First-principles data

Experimentally, SnO2 (P42/mnm) has a shear modulus of 101 GPa (single crystal, Voigt-Reuss-Hill average of ultrasonic elastic constants), a Young's modulus of 263 GPa (298 K), a Poisson's ratio of 0.29 (298 K) and a longitudinal speed of sound of 7.05 km/s. Experimentally, SnO2 (rutile, P42/mnm) has a transverse speed of sound of 3.75 km/s (polycrystal). columbite-type tin dioxide was studied in PET-OMat-S+D3(BJ) (machine-learned potential), where its shear modulus (Hill average) equals 79.22 GPa, its Young's modulus (Hill average) equals 206.5 GPa, its energy relative to the rutile structure equals 12.28 meV/atom, its Poisson's ratio (Hill average) equals 0.303, its longitudinal speed of sound in a polycrystal equals 6.398 km/s and its transverse speed of sound in a polycrystal equals 3.399 km/s.
Fe2Co4GePb (P4/mmm) was studied in PET-OMat-S (machine-learned potential), where its shear modulus (Hill average) equals 50.44 GPa, its Young's modulus (Hill average) equals 135.6 GPa, its elastic constant C11 equals 220.1 GPa, its elastic constant C12 equals 64.42 GPa, its elastic constant C13 equals 141.1 GPa and its elastic constant C33 equals 199.0 GPa.
Hf₂ZrC₂N (#156) was studied in MACE-MPA-0 (machine-learned potential), where its shear modulus (Hill average) equals 186.6 GPa, its Young's modulus (Hill average) equals 455.5 GPa, its elastic constant C11 equals 524.9 GPa, its elastic constant C12 equals 152.0 GPa, its elastic constant C13 equals 150.0 GPa and its elastic constant C33 equals 492.0 GPa.
Ga3NPAs (Imm2) was studied in PBEsol+D3(BJ), where its shear modulus (Hill average) equals 51.90 GPa, its Young's modulus (Hill average) equals 132.1 GPa, its Poisson's ratio (Hill average) equals 0.272, its Vickers hardness (empirical estimate) equals 7.837 GPa, its longitudinal speed of sound in a polycrystal equals 5.639 km/s and its transverse speed of sound in a polycrystal equals 3.154 km/s.
yttrium aluminum oxide (YAl₃O₆) (#146) was studied in SevenNet-l3i5+D3(BJ) (machine-learned potential), where its shear modulus (Hill average) equals 99.79 GPa, its Young's modulus (Hill average) equals 254.6 GPa, its elastic constant C11 equals 361.7 GPa, its elastic constant C12 equals 155.2 GPa, its elastic constant C13 equals 99.40 GPa and its elastic constant C33 equals 293.5 GPa.
Within DFT-r2SCAN, cadmium indium sulfide (CdIn₂S₄) (#82) is found to have a shear modulus (Hill average) of 16.16 GPa, a Young's modulus (Hill average) of 41.55 GPa, an elastic constant C11 of 42.37 GPa, an elastic constant C12 of 25.79 GPa and an elastic constant C13 of 27.02 GPa.
Within MACE-MPA-0 (machine-learned potential), SnGeSi₄ (#8) is found to have a shear modulus (Hill average) of 27.59 GPa, a Young's modulus (Hill average) of 71.62 GPa, a Poisson's ratio (Hill average) of 0.298, a Vickers hardness (empirical estimate) of 4.167 GPa, a longitudinal speed of sound in a polycrystal of 5.310 km/s and a transverse speed of sound in a polycrystal of 2.850 km/s.
Within PET-MAD-S 1.6+D3(BJ) (machine-learned potential), Zn₄SeTe₃ (#160) is found to have a shear modulus (Hill average) of 25.35 GPa, a Young's modulus (Hill average) of 65.40 GPa, an elastic constant C11 of 90.61 GPa, an elastic constant C12 of 34.10 GPa, an elastic constant C13 of 29.82 GPa and an elastic constant C33 of 98.20 GPa.
hafnium zirconium chromium nitride (HfZrCrN₃) (#156) was studied in SevenNet-l3i5 (machine-learned potential) (remark: not the ground state), where its shear modulus (Hill average) equals 60.72 GPa, its Young's modulus (Hill average) equals 164.9 GPa, its elastic constant C11 equals 272.1 GPa, its elastic constant C12 equals 163.4 GPa, its elastic constant C13 equals 160.9 GPa and its elastic constant C33 equals 232.8 GPa.
Experiment gives As (R-3m) a Young's modulus of 75.8 GPa. Within r2SCAN+rVV10, gray arsenic is found to have a shear modulus (Hill average) of 30.10 GPa, a Young's modulus (Hill average) of 73.46 GPa, an energy relative to the Cmce structure of -4.46 meV/atom and a Poisson's ratio (Hill average) of 0.220.
Experimentally, NiF2 (P42/mnm) has a shear modulus of 45.9 GPa (rutile, 300 K, Hill average from single-crystal elastic constants, ultrasonic pulse), a Poisson's ratio of 0.331 (rutile, 300 K, Hill average from single-crystal elastic constants, ultrasonic pulse), a longitudinal speed of sound of 6.147 km/s (rutile, 300 K, isotropic Hill average from single-crystal elastic constants, ultrasonic pulse), a transverse speed of sound of 3.088 km/s (rutile, 300 K, isotropic Hill average from single-crystal elastic constants, ultrasonic pulse) and a Debye temperature of 461.9 K (rutile, 300 K, from elastic constants, from Hill average sound velocities at room temperature, ultrasonic pulse). rutile nickel fluoride was studied in SevenNet-l3i5 (machine-learned potential), where its shear modulus (Hill average) equals 40.04 GPa, its Young's modulus (Hill average) equals 107.9 GPa, its Poisson's ratio (Hill average) equals 0.347, its longitudinal speed of sound in a polycrystal equals 6.066 km/s, its transverse speed of sound in a polycrystal equals 2.932 km/s and its elastic Debye temperature equals 434.8 K.
CsCl-type MgAu was studied in PET-OMAD-S (machine-learned potential), where its shear modulus (Hill average) equals 31.75 GPa, its Young's modulus (Hill average) equals 84.76 GPa, its elastic constant C11 equals 104.0 GPa, its elastic constant C12 equals 76.36 GPa, its elastic constant C44 equals 54.80 GPa and its Poisson's ratio (Hill average) equals 0.335.
Measurements on unstrained CoTi (Pm-3m) find a shear modulus of 54 GPa, a Young's modulus of 143 GPa, a C11 of 203 GPa (rectangular parallelepiped resonance), a C12 of 129 GPa (rectangular parallelepiped resonance) and a C44 of 68 GPa (rectangular parallelepiped resonance). Within MACE-MPA-0 (machine-learned potential), CoTi (Pm-3m) (on the lattice of CoFe) is found to have a shear modulus (Hill average) of 39.69 GPa, a Young's modulus (Hill average) of 112.9 GPa, an elastic constant C11 of 256.4 GPa, an elastic constant C12 of 233.2 GPa, an elastic constant C44 of 84.53 GPa and a Poisson's ratio (Hill average) of 0.422.
Within MACE-MPA-0+D3(BJ) (machine-learned potential), LiBH8O7 (P-1) is found to have a shear modulus (Hill average) of 15.19 GPa, a Young's modulus (Hill average) of 39.65 GPa and a Poisson's ratio (Hill average) of 0.305.
Within PET-OMAD-S (machine-learned potential), Ag2SbPS4 (C2/m) is found to have a shear modulus (Hill average) of 28.07 GPa, a Young's modulus (Hill average) of 75.53 GPa, a Poisson's ratio (Hill average) of 0.346, a longitudinal speed of sound in a polycrystal of 4.618 km/s, a transverse speed of sound in a polycrystal of 2.243 km/s and an elastic Debye temperature of 283.8 K.
In the lab, HfO2 (P21/c) shows a shear modulus of 109.2 GPa (powder, sonic resonance at room temperature). In the lab, HfO2 (monoclinic, P21/c) shows a Young's modulus of 240 GPa (298 K). rutile hafnium oxide was studied in SevenNet-0 (machine-learned potential), where its shear modulus (Hill average) equals 93.65 GPa, its Young's modulus (Hill average) equals 242.1 GPa, its elastic constant C11 equals 245.7 GPa, its elastic constant C12 equals 164.3 GPa, its elastic constant C13 equals 137.5 GPa and its elastic constant C33 equals 408.3 GPa.
Within DFT-PBE, SnGeO₄ (#65) is found to have a shear modulus (Hill average) of 93.09 GPa, a Young's modulus (Hill average) of 236.8 GPa, a Poisson's ratio (Hill average) of 0.272, a longitudinal speed of sound in a polycrystal of 6.901 km/s and a transverse speed of sound in a polycrystal of 3.861 km/s.
In the lab, ZnSe (F-43m) shows a shear modulus of 29.1 GPa and a Young's modulus of 67.2 GPa (polycrystal, 298 K, chemical vapour deposited). Within DFT (LDA), wurtzite zinc selenide (#186) is found to have a shear modulus (Hill average) of 30.61 GPa, a Young's modulus (Hill average) of 80.31 GPa, an elastic constant C11 of 114.6 GPa, an elastic constant C12 of 54.52 GPa and an elastic constant C13 of 41.74 GPa.
SrPbTi2O6 (Pmm2) was studied in DFT-PBE, where its shear modulus (Hill average) equals 38.53 GPa, its Young's modulus (Hill average) equals 94.69 GPa, its Poisson's ratio (Hill average) equals 0.229, its longitudinal speed of sound in a polycrystal equals 4.333 km/s and its transverse speed of sound in a polycrystal equals 2.571 km/s.
gadolinium gallium aluminum oxide (GdGa₂AlO₆) (#146) was studied in MACE-MPA-0 (machine-learned potential), where its shear modulus (Hill average) equals 65.31 GPa, its Young's modulus (Hill average) equals 173.0 GPa, its elastic constant C11 equals 294.5 GPa, its elastic constant C12 equals 153.1 GPa, its elastic constant C13 equals 91.81 GPa and its elastic constant C33 equals 241.3 GPa.
Within SevenNet-0 (machine-learned potential), the Sc-Hf-Co compound ScHfCo₄ (#216) is found to have a shear modulus (Hill average) of 42.86 GPa, a Young's modulus (Hill average) of 117.6 GPa, an elastic constant C11 of 193.6 GPa, an elastic constant C12 of 133.4 GPa and an elastic constant C44 of 54.27 GPa.
InGaAsSb (#25) was studied in PET-MAD-S 1.6 (machine-learned potential), where its shear modulus (Hill average) equals 28.02 GPa and its Young's modulus (Hill average) equals 71.09 GPa.
SnGe₃Se₂Te₂ (#6) was studied in DFT (LDA) (remark: doubtful), where its shear modulus (Hill average) equals 19.09 GPa, its Young's modulus (Hill average) equals 48.11 GPa, its Poisson's ratio (Hill average) equals 0.260, its longitudinal speed of sound in a polycrystal equals 3.083 km/s, its transverse speed of sound in a polycrystal equals 1.756 km/s and its elastic Debye temperature equals 198.4 K.
Within DFT-PBE, tin germanide (SnGe) (#216) is found to have a shear modulus (Hill average) of 29.04 GPa, a Young's modulus (Hill average) of 71.36 GPa, an elastic constant C11 of 71.99 GPa, an elastic constant C12 of 29.74 GPa and an elastic constant C44 of 35.94 GPa.
yttrium lutetium tantalum oxide (YLuTa₂O₈) (#3) was studied in MACE-MPA-0+D3(BJ) (machine-learned potential), where its shear modulus (Hill average) equals 62.85 GPa and its Young's modulus (Hill average) equals 163.4 GPa.
ZnBaAsF (#129) was studied in DFT (LDA), where its shear modulus (Hill average) equals 36.76 GPa, its Young's modulus (Hill average) equals 93.50 GPa, its elastic constant C11 equals 134.6 GPa, its elastic constant C12 equals 32.06 GPa and its elastic constant C13 equals 49.24 GPa.
V3Nb3CN5 (Cm) was studied in PET-OMAD-S (machine-learned potential), where its shear modulus (Hill average) equals 170.9 GPa, its Young's modulus (Hill average) equals 432.3 GPa, its Poisson's ratio (Hill average) equals 0.265, its longitudinal speed of sound in a polycrystal equals 8.453 km/s, its transverse speed of sound in a polycrystal equals 4.781 km/s and its elastic Debye temperature equals 747.3 K.
Pb2HfTiO6 (P4mm) was studied in SevenNet-l3i5 (machine-learned potential), where its shear modulus (Hill average) equals 40.90 GPa, its Young's modulus (Hill average) equals 107.9 GPa and its energy relative to the P4/mmm structure equals -36.10 meV/atom.
bismuth iron aluminum oxide (Bi₂FeAlO₆) (#12) was studied in MACE-MPA-0 (machine-learned potential), where its shear modulus (Hill average) equals 68.91 GPa and its Young's modulus (Hill average) equals 171.0 GPa.
yttrium scandium indium nitride (YScInN₃) (#44) was studied in PET-OMat-S (machine-learned potential), where its shear modulus (Hill average) equals 93.89 GPa, its Young's modulus (Hill average) equals 235.9 GPa, its Poisson's ratio (Hill average) equals 0.256, its longitudinal speed of sound in a polycrystal equals 6.839 km/s, its transverse speed of sound in a polycrystal equals 3.915 km/s and its elastic Debye temperature equals 548.9 K.
Experimentally, Cu (Fm-3m) has a shear modulus of 45.5 GPa (polycrystal, 291 K, worked, oscillation method), a Young's modulus of 120 GPa (hard drawn), a C11 of 170 GPa (single crystal, 300 K, ultrasonic pulse-echo), a C12 of 123 GPa (fcc, single crystal, 298 K), a C44 of 75 GPa (single crystal, 300 K) and a Poisson's ratio of 0.34 (polycrystal, 295 K). fcc copper was studied in CHGNet 0.3.0 (machine-learned potential), where its shear modulus (Hill average) equals 31.10 GPa, its Young's modulus (Hill average) equals 87.96 GPa, its elastic constant C11 equals 188.7 GPa, its elastic constant C12 equals 161.9 GPa, its elastic constant C44 equals 53.97 GPa and its Poisson's ratio (Hill average) equals 0.414.
CdSc2SnO6 (P-6m2) was studied in MACE-MPA-0 (machine-learned potential), where its shear modulus (Hill average) equals 20.03 GPa, its Young's modulus (Hill average) equals 56.69 GPa, its elastic constant C11 equals 200.4 GPa, its elastic constant C12 equals 186.7 GPa, its elastic constant C13 equals 79.43 GPa and its elastic constant C33 equals 91.98 GPa.